compound; symmetry; theory; remark; average volume per atom [Å³/atom]; measured
SnGeSSe; P21/m; rev-vdW-DF2; -; 24; -
intermetallic HfTi3AuZn; Cm, No. 8; GGA-PBEsol; -; 17; -
zinc-blende AlP; F-43m; r²SCAN; -; 21; -
LiVF3 (lithium vanadium fluoride); R3c, No. 161; PET-OMat-S (machine-learned potential); -; 12; -
In4AlP2As3; Cm, No. 8; DFT-LDA; -; 25; -
intermetallic AuGa; Pnma, No. 62; GGA-PBE; -; 19; volume = 17.14 Å³/atom (diffraction)
Ge3SiO8; C2, No. 5; GGA-PBE; -; 16; -
TaV2NbO10 (tantalum vanadium niobium oxide); Amm2, No. 38; PET-OMat-S (machine-learned potential); -; 16; -
Ge3Sn3P8; P-6, No. 174; PET-MAD-S 1.6 (machine-learned potential); -; 26; -
ScGaZnO4 (scandium gallium zinc oxide); R3m, No. 160; MACE-MPA-0 (machine-learned potential); -; 12; -
monoclinic ZrO2; P21/c; rigid-ion Morse (force field); -; 12; volume = 11.74 Å³/atom (diffraction)
MnCoPdNi; Pmm2; GGA-PBEsol; -; 12; -
Cs2RbSn3Br9 (cesium rubidium tin bromide); P-3m1, No. 164; GGA-PBE; -; 41; -
CdHgS2 (cadmium mercury sulfide); R3m, No. 160; SevenNet-0 (machine-learned potential); -; 27; -
MgZn4CdO6 (magnesium zinc cadmium oxide); Cm, No. 8; SevenNet-0 (machine-learned potential); -; 13; -
VHfS4 (vanadium hafnium sulfide); P2/m, No. 10; DFT-LDA; doubtful; 18; -
intermetallic Ti4PdPt3Sn4; P-43m, No. 215; r²SCAN; -; 20; -
Zr; Fm-3m; MEAM (force field); -; 23; Zr (Im-3m): volume = 23.72 Å³/atom (diffraction)
Ba3SrZr2O8 (barium strontium zirconium oxide); Amm2, No. 38; SevenNet-0 (machine-learned potential); -; 17; -
AlGaP2 (aluminum gallium phosphide); P-4m2, No. 115; GFN1-xTB (tight binding); -; 22; -
In6SbAs4P; Cm; BLYP+D3(BJ); -; 30; -
cadmium selenide (CdSe); Fm-3m, No. 225; GGA-PBEsol; -; 22; CdSe (P63mc): volume = 28.05 Å³/atom (diffraction)
TiNbSi4 (titanium niobium silicide); F222, No. 22; GGA-PBEsol; -; 14; -
LaYAl2O6 (lanthanum yttrium aluminum oxide); R32, No. 155; WC; -; 11; -